Simulation summary

Q: What does SevenNet-0 (machine-learned potential) give for GaZnLa (space group P-6m2) (remark: without LO-TO splitting)?
A: The maximum zone-center phonon frequency (no LO-TO splitting) is 147 cm⁻¹.

Task: estimate the optB88-vdW result for Sb2Te3 (space group R-3m) (-1% isotropic strain within the (0001) plane) (remark: without LO-TO splitting).
Answer: maximum zone-center phonon frequency (no LO-TO splitting) 161 cm⁻¹
Measurements on unstrained Sb2Te3 (rhombohedral, R-3m) find a highest zone-centre phonon of 165 cm⁻¹ (Raman spectroscopy).

Q: What does MACE-MPA-0 (machine-learned potential) give for ZrMoN2 (space group P6_3/mmc) (remark: without LO-TO splitting)?
A: The maximum zone-center phonon frequency (no LO-TO splitting) is 511 cm⁻¹.

Task: estimate the PBE result for ordered Sc0.5In0.5N (space group R-3m) (remark: without LO-TO splitting).
Answer: maximum zone-center phonon frequency (no LO-TO splitting) 559 cm⁻¹

Q: What does Stillinger-Weber (force field) give for an atomically thin sheet of MoSe2 (uniaxial strain of +2% in the sheet plane, transverse to the shortest primitive vector, no Poisson relaxation) (remark: without LO-TO splitting)?
A: The maximum zone-center phonon frequency (no LO-TO splitting) is 404 cm⁻¹.

Q: What does PBEsol give for Ga (space group Cmce) (+0.5% biaxial strain in the (100) plane) (remark: doubtful: the k-mesh, or the interpolation on it, may be too coarse; without LO-TO splitting)?
A: The maximum zone-center phonon frequency (no LO-TO splitting) is 239 cm⁻¹.
When unstrained Ga (Cmce) is measured, the highest zone-centre phonon is 246 cm⁻¹ (Raman scattering).

Task: estimate the rigid-ion Morse (force field) result for ordered Ge0.5Si0.5O2 (space group Cmmm) (-0.75% isotropic strain within the (001) plane) (remark: without LO-TO splitting).
Answer: maximum zone-center phonon frequency (no LO-TO splitting) 1017 cm⁻¹

Task: estimate the PET-OMAD-S (machine-learned potential) result for Sn2SbAuS5 (space group P3m1) (remark: without LO-TO splitting).
Answer: maximum zone-center phonon frequency (no LO-TO splitting) 287 cm⁻¹

Q: What does PBEsol give for Ba2H3NO6 (space group P-62m) (+2.4% isotropic strain within the (0001) plane) (remark: without LO-TO splitting)?
A: The maximum zone-center phonon frequency (no LO-TO splitting) is 3650 cm⁻¹.

Q: What does SevenNet-l3i5 (machine-learned potential) give for InB4Sb5 (space group Cm) (remark: without LO-TO splitting)?
A: The maximum zone-center phonon frequency (no LO-TO splitting) is 535 cm⁻¹.

Task: estimate the SevenNet-0 (machine-learned potential) result for FeCoF4 (space group Cmmm) (remark: without LO-TO splitting).
Answer: maximum zone-center phonon frequency (no LO-TO splitting) 454 cm⁻¹

Task: estimate the r²SCAN result for PdCs2Cl6 (space group Fm-3m) (remark: without LO-TO splitting).
Answer: maximum zone-center phonon frequency (no LO-TO splitting) 329 cm⁻¹
When it is measured, the highest zone-centre phonon is 338 cm⁻¹ (powder, far-infrared ATR peak).

Q: What does PET-OMAD-S+D3(BJ) (machine-learned potential) give for Al2SeS (space group P-6m2) (remark: without LO-TO splitting)?
A: The maximum zone-center phonon frequency (no LO-TO splitting) is 468 cm⁻¹.

Task: estimate the SevenNet-0 (machine-learned potential) result for HfMoN2 (space group P4/mmm) (on the lattice of HfZrN2) (remark: without LO-TO splitting).
Answer: maximum zone-center phonon frequency (no LO-TO splitting) 364 cm⁻¹

Q: What does PET-OMAD-S (machine-learned potential) give for Zn3Ca2Si (space group R-3m) (remark: without LO-TO splitting)?
A: The maximum zone-center phonon frequency (no LO-TO splitting) is 232 cm⁻¹.

Q: What does PET-MAD-S 1.6 (machine-learned potential) give for GaP (under +3% shear between [110] and [001]) (remark: without LO-TO splitting)?
A: The maximum zone-center phonon frequency (no LO-TO splitting) is 357 cm⁻¹.
Experiment gives unstrained GaP (F-43m) a highest zone-centre phonon of 364.8 cm⁻¹ (far-infrared ellipsometry).

Task: estimate the PBE result for CuAu-ordered In0.5Ga0.5Sb (uniaxial strain ∥ [100]: -2.4%) (remark: without LO-TO splitting).
Answer: maximum zone-center phonon frequency (no LO-TO splitting) 203 cm⁻¹

Task: estimate the SevenNet-0 (machine-learned potential) result for RuSi2 (space group Fm-3m) (on the lattice of NiSi2) (remark: without LO-TO splitting).
Answer: maximum zone-center phonon frequency (no LO-TO splitting) 304 cm⁻¹

Q: What does PBEsol give for Al2PAs (space group P3m1) (-1.6% uniaxial strain along [0001]) (remark: without LO-TO splitting)?
A: The maximum zone-center phonon frequency (no LO-TO splitting) is 422 cm⁻¹.

Q: What does GFN1-xTB (tight binding) give for Ru (remark: without LO-TO splitting)?
A: The maximum zone-center phonon frequency (no LO-TO splitting) is 199 cm⁻¹.

Q: What does PET-MAD-S 1.6 (machine-learned potential) give for an atomically thin sheet of In3BiSe2Te4 (remark: without LO-TO splitting)?
A: The maximum zone-center phonon frequency (no LO-TO splitting) is 193 cm⁻¹.

Task: estimate the PBE result for rhombohedral TiBaO3 (space group R3m) (uniaxial strain ∥ [0001]: +1%) (remark: without LO-TO splitting).
Answer: maximum zone-center phonon frequency (no LO-TO splitting) 552 cm⁻¹
As measured, unstrained TiBaO3 (R3m) has a highest zone-centre phonon of 522 cm⁻¹ (single crystal, Raman scattering).

Task: estimate the MACE-MPA-0 (machine-learned potential) result for Fe9CoPd2 (space group P4/mmm) (remark: without LO-TO splitting).
Answer: maximum zone-center phonon frequency (no LO-TO splitting) 255 cm⁻¹

Q: What does PET-OMAD-S (machine-learned potential) give for wurtzite GaN (space group P63mc) (remark: without LO-TO splitting)?
A: The maximum zone-center phonon frequency (no LO-TO splitting) is 675 cm⁻¹.
When it is measured, the highest zone-centre phonon is 692 cm⁻¹ (300 K, inelastic x-ray scattering).

Task: estimate the rigid-ion Morse (force field) result for SnTiCaBaO6 (space group I-4) (remark: without LO-TO splitting).
Answer: maximum zone-center phonon frequency (no LO-TO splitting) 847 cm⁻¹

Task: estimate the PET-MAD-S 1.6 (machine-learned potential) result for CdPbAs2 (space group P-4m2) (at 8 GPa) (remark: without LO-TO splitting).
Answer: maximum zone-center phonon frequency (no LO-TO splitting) 242 cm⁻¹

Task: estimate the GFN1-xTB (tight binding) result for WS2 (space group P6_3/mmc) (uniaxial strain ∥ [1-100]: +1.5%) (remark: without LO-TO splitting).
Answer: maximum zone-center phonon frequency (no LO-TO splitting) 446 cm⁻¹
When unstrained WS2 (P63/mmc) is measured, the highest zone-centre phonon is 438.3 cm⁻¹ (powder, 300 K, infrared reflectance).

Task: estimate the PBEsol result for Al2GaPAs2 (space group P3m1) (pressure: 4.5 GPa) (remark: without LO-TO splitting).
Answer: maximum zone-center phonon frequency (no LO-TO splitting) 441 cm⁻¹

Q: What does PBE+D4 give for In4P2AsSb (space group P-4m2) (pressure: 4 GPa) (remark: without LO-TO splitting)?
A: The maximum zone-center phonon frequency (no LO-TO splitting) is 327 cm⁻¹.

Q: What does PBE give for KNa2SbCl6 (space group P4/m) (remark: without LO-TO splitting)?
A: The maximum zone-center phonon frequency (no LO-TO splitting) is 332 cm⁻¹.

Task: estimate the RPBE result for Al2NP (space group P3m1) (remark: without LO-TO splitting).
Answer: maximum zone-center phonon frequency (no LO-TO splitting) 620 cm⁻¹

Q: What does PET-OMat-S (machine-learned potential) give for AgKCsSbCl6 (space group P4_2/mmc) (remark: without LO-TO splitting)?
A: The maximum zone-center phonon frequency (no LO-TO splitting) is 257 cm⁻¹.